At the r²SCAN level, cubic Zn3MgS4 (space group #215) shows a density of 3.56 g/cm³, an energy above competing phases of 19 meV/atom and a cohesive energy of 3.38 eV/atom. At the r²SCAN level, cubic Al3Zn (space group #221) shows an energy of formation of 0.04 eV per atom. According to HSE, orthorhombic Mg3Te2Se (space group #36) has an energy of formation of -1.16 eV per atom. According to r²SCAN, LuBi2O4Cl (space group P4/mmm) has a volume of 16.4 Å³ per atom. Measurements on LuBi2O4Cl (P4/mmm) find a volume of 16.18 Å³/atom (diffraction). According to r²SCAN, the (0001) trigonal Al2Co3Fe surface (space group #164) has a work function of 4.23 eV. At the RPBE level, the (100) cubic HgGd3C surface (space group #221) shows an adsorption energy of N by RPBE of -1.50 eV. At the a fit to the RPA's screening (on r²SCAN's bands) level, Rb2HgSnSe4 (space group I-42m) shows an inverse range of the screening of 1.18 Å⁻¹. According to r²SCAN, the (10-14) rhombohedral Ga2Co15Sm2 surface (space group #166) has a surface energy of 2.02 J/m². At the GGA-PBEsol level, cubic GaSc16Ge7Se32 (space group #215) shows a net moment of 0.00 μB per atom. At the r²SCAN level, Heusler GaNbNi2 (space group #225) shows an energy of formation of -0.36 eV per atom. According to r²SCAN+rVV10, the (102) monoclinic C6ON4 surface (space group #14) has a surface energy of 0.16 J/m². According to HSE06+D3, MgHgCd2S4 (space group I-42m) has a calculated least direct gap of 2.29 eV, a calculated band gap with spin-orbit coupling of 2.28 eV, a density of 5.03 g/cm³ and an energy above competing phases of 34 meV/atom. At the r²SCAN level, a neutral Y vacancy in Y2In (space group P63/mmc) shows a change of the net moment by a vacancy of -2.61 μB. At the r²SCAN level, the (110) orthorhombic Ir2VTi surface (space group #63) shows a work function of 3.92 eV. According to r²SCAN, the (112) orthorhombic NiNb2Si2 surface (space group #71) (non-spin-polarized) has a surface energy of 2.36 J/m². At the r²SCAN+rVV10 level, monoclinic AgCrS2O8 (space group #12) shows a volume of 12.1 Å³ per atom. At the r²SCAN0 level, triclinic Hf7RhBaO16 (space group #1) shows a volume of 12.6 Å³ per atom. At the r²SCAN+rVV10 level, tetragonal Ag2BaSiSe4 (space group #121) shows a volume of 25.8 Å³ per atom. According to r²SCAN, the (210) tetragonal palladium(II) selenide surface (space group #84) has a surface energy of 0.78 J/m². According to r²SCAN, N at an interstitial site (N_{i}) in monoclinic magnesium dimolybdate (space group #14) has a binding energy of one added N atom of -3.02 eV, a volume that one added N atom takes up of 0.6 Å³ and a change of the cell's net moment with one N atom added of 1 μB. According to r²SCAN, Fe6GeSi (space group P4/mmm) has a net moment of 1.78 μB per atom. According to RPBE, the (10-10) hexagonal copper germanide surface (space group #194) has an adsorption energy of H by RPBE of -0.10 eV. At the r²SCAN+U+rVV10 level, orthorhombic MoYO3 (space group #62) shows a shear modulus of 73 GPa and a Young's modulus of 194 GPa. At the r²SCAN level, the (010) surface of Er3Sb2Se (space group Immm) shows an adsorption energy of whole NH3 in r2SCAN of -1.10 eV.